{"compound": "YUO4", "space_group": "R-3m", "method": "DFT-HSE06", "largest sphere-integrated U moment magnitude [Bohr magnetons]": 0.86}
{"compound": "Tl2Cu2TeO6", "space_group": "#12", "method": "DFT-HSE06", "largest sphere-integrated Cu moment magnitude [Bohr magnetons]": 0.74}
{"compound": "Rb3Ag2NiBr9", "space_group": "#164", "method": "DFT-HSE06", "largest sphere-integrated Ni moment magnitude [Bohr magnetons]": 1.56}
{"compound": "FeUI6", "space_group": "#12", "method": "DFT-HSE06", "largest sphere-integrated Fe moment magnitude [Bohr magnetons]": 3.67, "largest sphere-integrated U moment magnitude [Bohr magnetons]": 2.04}
{"compound": "Cs2TaI5Cl", "space_group": "#107", "method": "DFT-HSE06", "largest sphere-integrated Ta moment magnitude [Bohr magnetons]": 0.53}
{"compound": "K3Ce2MgS6", "space_group": "#12", "method": "DFT-HSE06", "largest sphere-integrated Ce moment magnitude [Bohr magnetons]": 0.63}
{"compound": "AgMg(SO4)2", "space_group": "#2", "method": "DFT-HSE06", "largest sphere-integrated Ag moment magnitude [Bohr magnetons]": 0.48}
{"compound": "Ac3MnGa2O9", "space_group": "C2/m", "method": "DFT-HSE06", "largest sphere-integrated Mn moment magnitude [Bohr magnetons]": 3.30}
{"compound": "RaSm2Mn2O7", "space_group": "#139", "method": "DFT-HSE06", "remark": "4f moments left out", "largest sphere-integrated Mn moment magnitude [Bohr magnetons]": 3.50}
{"compound": "α-CrF4", "space_group": "P42/mnm", "method": "DFT-HSE06", "largest sphere-integrated Cr moment magnitude [Bohr magnetons]": 1.56}
{"compound": "RaPa4O10", "space_group": "#139", "method": "DFT-HSE06", "largest sphere-integrated Pa moment magnitude [Bohr magnetons]": 0.64}
{"compound": "K2UWO6", "space_group": "#139", "method": "DFT-HSE06", "largest sphere-integrated U moment magnitude [Bohr magnetons]": 0.88, "largest sphere-integrated W moment magnitude [Bohr magnetons]": 0.37}
{"compound": "Cs4As3", "space_group": "#63", "method": "DFT-HSE06", "largest sphere-integrated As moment magnitude [Bohr magnetons]": 0.14}
{"compound": "A-site-ordered BaNdMn2O6", "method": "DFT-HSE06", "remark": "4f moments left out", "largest sphere-integrated Mn moment magnitude [Bohr magnetons]": 3.13}
{"compound": "Tl2MnF6", "space_group": "#225", "method": "DFT-HSE06", "largest sphere-integrated Mn moment magnitude [Bohr magnetons]": 2.52}
{"compound": "Ba3NbO6", "space_group": "P1", "method": "DFT-HSE06", "largest sphere-integrated O moment magnitude [Bohr magnetons]": 0.55}
{"compound": "Zn2Fe3VO8", "space_group": "C2/m", "method": "DFT-HSE06", "largest sphere-integrated Fe moment magnitude [Bohr magnetons]": 4.04, "largest sphere-integrated V moment magnitude [Bohr magnetons]": 1.51, "largest sphere-integrated O moment magnitude [Bohr magnetons]": 0.29}
{"compound": "SrLa2Fe3O9", "space_group": "#14", "method": "DFT-HSE06", "largest sphere-integrated Fe moment magnitude [Bohr magnetons]": 3.94, "largest sphere-integrated O moment magnitude [Bohr magnetons]": 0.10}
{"compound": "FePO4", "space_group": "#33", "observed": "FePO4 (Pnma): ordered moment 4.15 μB (for Fe, at 2 K, by neutron diffraction, on a powder)", "method": "DFT-HSE06", "largest sphere-integrated Fe moment magnitude [Bohr magnetons]": 3.89, "largest sphere-integrated O moment magnitude [Bohr magnetons]": 0.12}
{"compound": "TlBe2WF8", "space_group": "#148", "method": "DFT-HSE06", "largest sphere-integrated W moment magnitude [Bohr magnetons]": 1.53}
{"compound": "Tl3In3CrBr8", "space_group": "C2/m", "method": "DFT-HSE06", "largest sphere-integrated Cr moment magnitude [Bohr magnetons]": 3.60}
{"compound": "K2MnBr4Cl2", "space_group": "#12", "method": "DFT-HSE06", "largest sphere-integrated Mn moment magnitude [Bohr magnetons]": 3.35}
{"compound": "Cu2Fe5(PO4)6", "space_group": "#2", "method": "DFT-HSE06", "largest sphere-integrated Fe moment magnitude [Bohr magnetons]": 4.01, "largest sphere-integrated Cu moment magnitude [Bohr magnetons]": 0.78, "largest sphere-integrated O moment magnitude [Bohr magnetons]": 0.12}
{"compound": "SrLaMnFeO6", "space_group": "#51", "method": "DFT-HSE06", "largest sphere-integrated Fe moment magnitude [Bohr magnetons]": 3.88, "largest sphere-integrated Mn moment magnitude [Bohr magnetons]": 2.67}